Calculated properties

With GLLB-SC, we obtain for PbGe2Te3 [Immm] an average electron effective mass of 0.13 m_e.
Calculations on rhombohedral ordered Ga₁.₅Al₀.₅O₃ [R3] with SevenNet-l3i5 (machine-learned potential) yield a mean atomic volume of 10 A^3/atom.
Calculations on trigonal Sc₂YN₃ [P3̄m1] (+2% equibiaxial strain in (101̄0)) with DFT-PBEsol yield a c lattice constant of 8.134 Å, a ρ of 4.861 g/cm^3, a mean nearest-neighbour (NN) spacing of 2.283 Å, a distance from yttrium to the closest atom in its first coordination shell of 2.374 Å, a largest Y–ligand distance in the first coordination shell of 2.396 Å and a (101̄0) out-of-plane strain of -0.982 %.
With DFT-r2SCAN, we obtain for NiAs-type SnPt [P6₃/mmc] (uniaxial strain ε = +2% along [112̄0]) (remark: doubtful: it includes the strain energy of another functional's geometry) a total energy per atom referenced to zero strain of 3.943 meV/atom.
Calculations on tetragonal V₅Ge₃ [I4/mcm] (keeping the Mo₅Ge₃ lattice) with DFT-PBE yield a density of states within about 0.4 eV of the Fermi energy of 0.929 states/eV per atom.
With DFT-PBE, we obtain for monoclinic Ti₂SrBaO₆ [Pm] a mean atomic volume of 13 A^3/atom.
With DFT (LDA), we obtain for a 2D sheet of Pt₂TiS₂Se₄ (remark: doubtful) an EA of 5.2 eV.
With SevenNet-l3i5 (machine-learned potential), we obtain for monoclinic HgCa₂Cd₂MgO₆ [Cm] a lowest q = 0 optical phonon frequency ν_opt (minus sign if imaginary) of 45.11 cm^-1.
With HSE06@PBE, we obtain for rock-salt CaO [Fm3̄m] a calculated lowest direct band-gap energy E_dir of 6.031 eV. Measurements on it find a smallest direct gap of 6.88 eV (NaCl structure, 2 K, at X).
With DFT-PBEsol, we obtain for α-WP₂ (+2% equibiaxial strain in (100)) a mean atomic volume of 15 A^3/atom. Experimentally, unstrained WP2 (C2/m) has a volume of 14.60 Å³/atom (diffraction).
With DFT-PBE, we obtain for tetragonal ZnCd₂S₃ [I4̄m2] an elastic constant C33 of 77.47 GPa, an elastic constant C44 of 29.43 GPa, a Poisson's ratio (Voigt–Reuss–Hill average) of 0.340, a v_L (polycrystal) of 4.400 km s⁻¹, an aggregate shear-wave velocity V_S of 2.169 km s⁻¹ and a Debye temperature from elastic constants of 251.3 K.
With PBE+D3(BJ), we obtain for hexagonal BiTeCl [P6₃mc] (+4.5% equibiaxial strain in (0001)) a mean atomic volume of 33 A^3/atom.